Calculated properties

Al2C [P-3m1], on the lattice of Al2B
functional: HISS
calculated energy band gap: 0.00 eV

FePO [P2<sub>1</sub>/c]
functional: hybrid DFT (HSE06)
largest single-site spin moment (m<sub>max</sub>): 1.169 μ_B

KB<sub>3</sub>S<sub>5</sub> [P1], +2.4% uniaxial strain along [010], other dimensions held
functional: MACE-MPA-0 (machine-learned potential)
softest optical mode frequency at q = 0 (negative if unstable): 61.28 cm^-1

Ga<sub>3</sub>Al<sub>2</sub>P<sub>2</sub>N<sub>3</sub> [R3m]
functional: DFT (r2SCAN)
ρ<sub>calc</sub>: 4.220 g/cm³
average distance from each atom to its closest neighbor: 2.017 Å
a: 3.420 Å
lattice parameter c: 42.78 Å
mean distance d<sub>avg</sub> of the 4 nearest atoms from the N site: 2.024 Å

WSi3C4 [Amm2]
functional: GFN1-xTB (tight binding)
softest optical mode frequency at q = 0 (negative if unstable): 116.0 cm^-1

Mg<sub>3</sub>Al<sub>2</sub>O<sub>6</sub> [R3m]
functional: DFT (LDA)
CBM effective mass: 0.34 m_e

thortveitite-type Y<sub>2</sub>Si<sub>2</sub>O<sub>7</sub>
functional: BEEF-vdW
ΔE<sub>f</sub>: -3.32 eV atom⁻¹

Cd<sub>6</sub>S<sub>5</sub>Se [P31m]
functional: PET-OMat-S (machine-learned potential)
compression modulus: 51 GPa

NaO<sub>3</sub> [P2<sub>1</sub>], -1% uniaxial strain along [001]
functional: r2SCAN+rVV10
cell volume per atom: 12.6 Å3/atom
expt.: unstrained NaO3 (Imm2): volume 13.33 Å³/atom (diffraction)

rhombohedral CdSnO<sub>3</sub>, +1.5% uniaxial strain along [11-20], other dimensions held
functional: DD-r2SCANH
calculated energy band gap: 3.61 eV
expt.: unstrained CdSnO3 (ilmenite, R-3): band gap 3.07 eV

Ti6AlSn [P4/mmm]
functional: SCAN
remark: doubtful: it includes the strain energy of another functional's geometry
ΔE<sub>f</sub>: -0.30 eV atom⁻¹

Ba<sub>2</sub>SnTe<sub>3</sub> [P-3m1]
functional: DFT (PBEsol)
calculated energy band gap: 1.34 eV

In3P2As [P-3m1], +1% uniaxial strain along [0001], other dimensions held
functional: DFT (LDA)
density of electronic states g(E) within roughly 0.2 eV on either side of the Fermi level: 0.505 states/eV per atom

CaHgCl2 [R-3m], +1.12% shear strain between [0001] and [11-20]
functional: DFT (r2SCAN)
average distance from each atom to its closest neighbor: 3.039 Å
minimum first-shell distance around Cl: 2.739 Å
largest Cl–ligand distance in the first coordination shell: 2.739 Å

ZrHf3Al2C2 [P3m1]
functional: hybrid DFT (HSE06)
density of electronic states g(E) within roughly 0.2 eV on either side of the Fermi level: 0.239 states/eV per atom

VNi<sub>2</sub>Ga [Fm-3m]
functional: PET-OMAD-S (machine-learned potential)
remark: without LO-TO splitting
highest phonon wavenumber at q = 0 (without LO–TO splitting): 226 cm^-1

BaSrAgBi [F-43m], at 2 GPa
functional: DFT (r2SCAN)
softest optical mode frequency at q = 0 (negative if unstable): 58.60 cm^-1

LaYTa<sub>2</sub>O<sub>8</sub> [P2], -1.2% biaxial strain in the (001) plane
functional: DFT (PBEsol)
calculated lowest direct band-gap energy E<sub>dir</sub>: 4.219 eV

Sr4ZnIn [P4/mmm]
functional: DFT (r2SCAN)
ab-plane electron-phonon resistivity at room temperature: 45.84 μΩ·cm
c-axis electron-phonon resistivity at room temperature: 40.70 μΩ·cm
electron-phonon interaction constant lambda: 0.358
electronic mean free path at room temperature: 5.889 nm

HfRuCuSi<sub>2</sub> [I-4m2]
functional: MACE-MPA-0 (machine-learned potential)
softest optical mode frequency at q = 0 (negative if unstable): 90.41 cm^-1

Ta2Nb2NiPd [P4mm]
functional: HISS
cell volume per atom: 16.1 Å3/atom

MgHf3C [Pm-3m]
functional: HISS+SOC
calculated energy band gap: 0.00 eV

γ-Si<sub>3</sub>N<sub>4</sub> [Fd-3m], +0.8% uniaxial strain along [001]
functional: hybrid DFT (HSE06)
calculated lowest direct band-gap energy E<sub>dir</sub>: 4.713 eV
expt.: unstrained Si3N4 (γ, spinel, Fd-3m): band gap 5.05 eV

La<sub>3</sub>Au<sub>3</sub>Bi<sub>2</sub>SbH<sub>3</sub> [R3]
functional: DFT (LDA)
calculated energy band gap: 0.29 eV

Ga<sub>5</sub>AlAs<sub>6</sub> [C222]
functional: DFT (r2SCAN)
ρ<sub>calc</sub>: 5.014 g/cm³
average distance from each atom to its closest neighbor: 2.454 Å
a: 5.670 Å
unit cell dimension b: 17.00 Å
lattice parameter c: 5.670 Å
mean distance d<sub>avg</sub> of the 4 nearest atoms from the As site: 2.455 Å

CuGaSe2 [P3m1]
functional: PET-OMat-S (machine-learned potential)
ΔE<sub>f</sub>: -0.41 eV atom⁻¹
expt.: CuGaSe2 (I-42d): formation enthalpy -316.6 kJ/mol

LaYPtRh [Amm2]
functional: DFT (r2SCAN)
electron-phonon interaction constant lambda: 0.311
electronic mean free path at room temperature: 8.408 nm

MgLa<sub>3</sub>O [Pm-3m]
functional: vdW-DF2
ΔE<sub>f</sub>: -1.35 eV atom⁻¹

NaSbO<sub>2</sub> [C2/c]
functional: DFT (r2SCAN)
softest optical mode frequency at q = 0 (negative if unstable): 56.94 cm^-1
average high-frequency dielectric constant: 4.082
long-wavelength index of refraction (isotropic average): 2.020

Al2PbBr6 [R3]
functional: rVV10
compression modulus: 12 GPa

CsYIn2I6 [R3]
functional: DFT (PBEsol)
average high-frequency dielectric constant: 4.813
long-wavelength index of refraction (isotropic average): 2.194

In<sub>5</sub>N<sub>2</sub>P<sub>2</sub>As [R3m]
functional: DFT (PBEsol)
remark: without LO-TO splitting
highest phonon wavenumber at q = 0 (without LO–TO splitting): 509 cm^-1